Computed values

Sr2MgBi2 in Ibam by PBE => volume per atom 36.3 Å^3/atom
D023 Pd3Tl by r2SCAN => volume per atom 16.5 Å^3/atom
Ca5As3 in I4/mcm, No. 140 by PBE => volume per atom 26.9 Å^3/atom
double perovskite Ba2NiMoO6 by PBE => volume per atom 13.3 Å^3/atom; vs expt.: volume = 13.03 Å³/atom (diffraction)
Ac2NiPdO6 in C2/m, No. 12 by r2SCAN+U => volume per atom 12.8 Å^3/atom
Sc6NiSi3 in Cmcm, No. 63, ISPIN = 1 by PBE => volume per atom 19.1 Å^3/atom
Na3NiO3 in P-1, No. 2 by r2SCAN => volume per atom 13.4 Å^3/atom
lutetium orthotantalate in P21, No. 4 by r2SCAN => volume per atom 11.6 Å^3/atom; vs expt.: LuTaO4 (P2/c): volume = 11.92 Å³/atom (diffraction)
Ca3InP3 in Pnma by r2SCAN => volume per atom 24.1 Å^3/atom
Sr2CaF6 in P-3m1 by r2SCAN => volume per atom 15.3 Å^3/atom
V2OBr2 in Fddd, No. 70 by r2SCAN+U => volume per atom 18.8 Å^3/atom
Li6Pr2BC in C2/m, No. 12 by r2SCAN+rVV10 => volume per atom 21.8 Å^3/atom
BaMg2 in I41/amd by PBE => volume per atom 38.8 Å^3/atom; vs expt.: BaMg2 (P63/mmc): volume = 34.04 Å³/atom (293 K, diffraction)
TaCo2B4 in P42/nmc, No. 137 by r2SCAN => volume per atom 8.4 Å^3/atom
Li2Al2SeSCl4 in P2/c by r2SCAN+rVV10 => volume per atom 22.9 Å^3/atom
LiBiO2 in Iba2 by r2SCAN => volume per atom 14.7 Å^3/atom; vs expt.: LiBiO2 (Ibam): volume = 14.51 Å³/atom (diffraction)
CsRbPa2Se6 in Fm-3m, No. 225 by r2SCANh => volume per atom 33.1 Å^3/atom
In2Se2S in R-3m, No. 166 by r2SCAN+rVV10 => volume per atom 24.5 Å^3/atom
SrAgSb in P63/mmc, No. 194 by r2SCAN+rVV10 => volume per atom 28.0 Å^3/atom; vs expt.: volume = 27.93 Å³/atom (diffraction)
MnCoRhGe in F-43m, No. 216 by PBE => volume per atom 13.0 Å^3/atom
KV3O5 in P1, No. 1 by r2SCAN+U => volume per atom 11.9 Å^3/atom
Fe8N7 in F-43m, No. 216 by r2SCAN => volume per atom 11.8 Å^3/atom
Cu2TiGa in Fm-3m, No. 225 by r2SCAN => volume per atom 13.2 Å^3/atom
Zr2NiBe3 in P6/mmm, No. 191 by r2SCAN => volume per atom 13.8 Å^3/atom